crystal; space group; system; theory; remark; net spin moment [μ_B/atom]; experiment
Ni2MnMo; P4/mmm, tetragonal; -; r2SCAN; not the ground state; 1.21; -
Fe2PtO4; Imma, orthorhombic; -; PBE+U; -; 0.00; -
Re2S3Se; P3m1, trigonal; on the lattice of W2S3Se; PBE; -; 0.03; -
FeCuSeTe; Pmm2, orthorhombic; on the lattice of MnFeSeTe; rev-vdW-DF2; -; 0.65; -
AlCoNb; Amm2, orthorhombic; -; PBE; -; 0.00; -
SrEuTi2O6; Fm-3m; at 12 GPa; WC; -; 0.68; -
AlRuMnTa; F-43m, cubic; -1.5% biaxial strain in the (001) plane; LDA; -; 0.19; -
CrSb2; Pnn2; -3.6% uniaxial strain along [010]; PBE; -; 0.00; unstrained CrSb2 (I4/mcm): saturation moment per atom 0.4 μB (saturation moment)
spinel cadmium chromite; Fd-3m, cubic; spins ferromagnetic; SCAN; -; 0.86; -
VNiSi; F-43m; -; PBEsol; -; 0.29; -
V4Cr2O13; Fmmm, orthorhombic; -; PBE+U; -; 0.32; -
Ni2CoRu; F-43m, cubic; -; PBE; -; 0.93; -
Fe2CoAu; P4/mmm; -4.5% biaxial strain in the (110) plane, other dimensions held; PBEsol; -; 1.74; -
NdMn2Si2; I4/mmm; +2% uniaxial strain along [001]; PBEsol; -; 1.32; unstrained NdMn2Si2 (ThCr2Si2 type, I4/mmm): saturation moment per atom 1.03 μB (powder, 4.2 K, at 20 kOe, Faraday method)
Pd6FeMn; P4/mmm, tetragonal; -; PBEsol; -; 1.09; -
SnMnBa2O6; P-3m1, trigonal; +1% uniaxial strain along [0001], other dimensions held; PBE; -; 0.30; -
Re2W2Se7Te; P3m1, trigonal; -; PBE+D3(BJ); -; 0.07; -
Ag3Mn; Pmm2, orthorhombic; -; PBE; -; 1.02; -
CrTiRb6O7; Pc, monoclinic; -; r2SCAN; -; 0.13; -
NbTiO4; I-4m2, tetragonal; -; PBE; -; 0.11; -
Co2PCl; R3m, rhombohedral; at 4 GPa; LDA; -; 0.29; -
Mn2Pd; P-3m1, trigonal; -; LDA; not the ground state; 2.38; -
VTiSr2O6; P4/mmm, tetragonal; +1.6% biaxial strain in the (100) plane, other dimensions held; PBE; -; 0.10; -
B2 RhFe; Pm-3m; -; PBE; -; 2.11; "saturation moment per atom 1.85 μB (CsCl-type, polycrystal, 52.0 at.% Rh; high-temperature ferromagnetic phase, extrapolated to 0 K, magnetization)"
Co3Mo; Pm-3m, cubic; -; PBEsol; -; 0.13; -
PtNiPdFe; P4/mmm, tetragonal; +2.4% biaxial strain in the (001) plane; PBEsol; -; 1.12; -
MnNaKF6; P321, trigonal; -; r2SCAN; -; 0.33; -
nickeline (NiAs); P63/mmc; on the lattice of MnAs; PBE; -; 0.00; -
HfTaTiO6; Imm2; -; PBEsol; -; 0.11; -
B2 FeCo; -; -; RPBE; -; 2.31; saturation moment per atom 2.5 μB (ordered CsCl type, 298 K, atomically ordered, approximate value)
iron monosilicide; P63/mmc, hexagonal; started as wurtzite; vdW-DF; -; 0.86; FeSi (phase not stated): saturation moment per atom 0.1 μB (5 K, disordered alloy, per Fe atom, magnetisation measurements)
PbFeRu2; Fm-3m, cubic; -; PBE; -; 1.06; -